| Formula | Space group | System | Method | Remark | Result | observed |
|---|---|---|---|---|---|---|
| AlGa₂In₃P₆ | C2 | - | DFT (r2SCAN) | - | calculated minimum vertical band gap 1.655 eV | - |
| BVO | P4/nbm | - | DFT (r2SCAN) | - | mean atomic volume 12.6 Å³ per atom | BiVO4 (Pbcn): volume = 13.44 Å³/atom (diffraction) |
| (112̄0) AlInAsSb surface | R3m | 5.9 Å film | DFT (PBE) | - | electronic density of states near the Fermi level (within about 0.2 eV) 0.352 states/eV per atom | - |
| Li2LuCl5 | I4/m | (100) surface, 8.1 Å film | DFT (PBE) | doubtful: it includes the strain energy of another functional's geometry | γ_surf 0.31 J m-2 | - |
| (001) Pt2Mo-type Ni₂V surface | Immm | 7.5 Å film | DFT (PBE) | doubtful: it includes the strain energy of another functional's geometry | γ_surf 2.67 J m-2 | - |
| HfZrSe4 | C2/m | sheet, 1 layer | DFT (PBE) | - | calculated minimum vertical band gap 0.414 eV | - |
| niobium diantimonide | C2/m | - | DFT (PBE) | - | unit-cell parameter a 10.35 Å; unit cell dimension b 3.669 Å; cell parameter along the c axis 8.412 Å; lattice angle β of the conventional cell 120.1 degrees | a = 10.23, b = 3.63 Å (monoclinic marcasite-type, ceramic, 300 K, powder XRD, on the paper's own axes) |
| FeCuSrO₃ | Amm2 | - | DFT (PBEsol) | - | electronic density of states near the Fermi level (within about 0.2 eV) 0.332 states/eV per atom; spin polarization around the Fermi energy -48.55 %; largest local magnetic moment (spin contribution) 2.775 μ_B | - |